When ScInGaN3 [No. 164] is calculated with PBE (remark: doubtful), the average high-frequency dielectric constant is 10.03 and the n_avg (long-wavelength limit, mean over directions) is 3.167.
When La4TlNiO8 [No. 65] is calculated with r2SCAN, the calculated k-mesh bandgap (can be wider than the actual bandgap, values under 0.1 eV given as 0) is 0.00 eV.
When In2Ga3BN6 [P3m1] is calculated with PBEsol, the CBM effective mass is 0.14 m₀.
We ran PBEsol on Mn3Cu3Sn2 [No. 187] and found that its calculated band gap is 0.00 eV.
When Rb4MnCu3F12 [No. 38] is calculated with PBE+U, the magnetization M is 0.18 μB/atom.
When BaHfMoO6 [No. 216] is calculated with PBE (remark: without LO-TO splitting), the highest Γ-point phonon frequency is 852 cm⁻¹.
When ordered Cd0.25Zn0.75Se0.75Te0.25 [No. 8] (ε_[010] = -1.2%, uniaxial) is calculated with PBEsol, the strain energy is 0.787 meV per atom and the σ_uniaxial (tensile > 0) is -0.761 GPa.
As measured, unstrained SnSe2 (P-3m1) has a volume of 25.64 Å³/atom (diffraction). We ran PBE+D3 on CdI2-type SnSe2 (ε_[1-100] = -2%, uniaxial) and found that its atomic volume is 26.3 Å3/atom.
We ran vdW-DF-cx on ordered Ga0.5Al0.5Sb [No. 8] (+4.5% [100]/[010] shear strain) and found that its CBM effective mass is 0.03 m₀.
Experiment gives InAs (wurtzite, P63mc) a band gap of 0.48 eV (nanostructure, 10 K, polarized photocurrent spectroscopy). We ran HSE06 on wurtzite InAs [P63mc] (-2% biaxial strain in the (0001) plane) and found that its calculated band gap is 0.28 eV.
We ran SevenNet-0 (machine-learned potential) on TaMoN2 [No. 166] (remark: doubtful: it relaxed to a cell whose proportions differ from the given one's by over 8%) and found that its formation energy per atom is -0.61 eV per atom.
When HfSnS2Se2 [No. 156] (at a pressure of 4 GPa) is calculated with GW (G₀W₀@PBE), the calculated Eg^dir is 1.870 eV.
We ran PBE on CoNiO2 [No. 166] (biaxially strained by +2.4% in the (11-20) plane) and found that its atomic volume is 9.5 Å3/atom.
In the lab, Ga (Cmcm) shows a volume of 18.68 Å³/atom (257 K, diffraction). When Ga [No. 63] is calculated with r2SCAN, the atomic volume is 18.1 Å3/atom.
We ran optB88-vdW on HfZrTiTe6 [No. 156] and found that its calculated band gap is 0.00 eV.
When Ti2CuAl [No. 47] (constrained to the Mn2CuAl lattice) is calculated with PBE, the density of states N(E) averaged over approximately EF ± 0.2 eV is 0.960 states/eV per atom and the ⟨vF⟩ is 2.902 10⁵ m/s.